DFT results

Formula & Symmetry & Theory & V/N [Å^3/atom] & measured \\
\hline
magnesium antimonide & Pn$\bar{3}$m & PW91 & 30.1 & Mg3Sb2 (P-3m1): volume 26.18 Å³/atom (diffraction) \\
TiSiO4 & F-43m & GGA-PBE & 20.9 & - \\